Calculations on LaYInZn (F-43m) with rev-vdW-DF2 (remark: without LO-TO splitting) yield a top optical phonon of 133 cm-1.
With MACE-MPA-0 (machine-learned potential), we obtain for CsGeSbI6 (P312, No. 149) (3 GPa) (remark: without LO-TO splitting) a top optical phonon of 175 cm-1.
Calculations on BNbO4 (F-43m, No. 216) (biaxial ε_∥ = +1%, (001) plane) with r²SCAN+D3(BJ) (remark: without LO-TO splitting) yield a top optical phonon of 1130 cm-1.
Calculations on C6N6O3 (P6_3/m, No. 176) (4 GPa) with r²SCAN+D3(BJ) (remark: without LO-TO splitting) yield a top optical phonon of 2285 cm-1.
With r2SCAN, we obtain for Au2HPS4 (P1, No. 1) (biaxial ε_∥ = +3%, (001) plane) (remark: without LO-TO splitting) a top optical phonon of 2603 cm-1.
With PET-OMat-S (machine-learned potential), we obtain for CaAuHg3 (I4mm) (on the lattice of CaAuZn3) (remark: without LO-TO splitting) a top optical phonon of 254 cm-1.
With PET-OMat-S (machine-learned potential), we obtain for YCuP2 (I-4m2) (remark: without LO-TO splitting) a top optical phonon of 403 cm-1.
With PBEsol, we obtain for Li3PO4 (P-43m, No. 215) (remark: without LO-TO splitting) a top optical phonon of 1036 cm-1. As measured, Li3PO4 (Pnma) has a highest zone-centre phonon of 1153 cm⁻¹ (powder, infrared absorption).
With r2SCAN, we obtain for ordered In0.25Al0.75Sb (I-42m, No. 121) (remark: without LO-TO splitting) a top optical phonon of 327 cm-1.
Calculations on Rb4HCl2Br (P2/m) (-1% uniaxial strain along [100]) with PBEsol (remark: without LO-TO splitting) yield a top optical phonon of 435 cm-1.
With PBEsol, we obtain for InNiCu2Sn8 (I4/mmm, No. 139) (remark: without LO-TO splitting) a top optical phonon of 160 cm-1.
With r2SCAN, we obtain for ordered Sn0.2Ge0.4Si0.4 (Imm2, No. 44) (remark: without LO-TO splitting) a top optical phonon of 452 cm-1.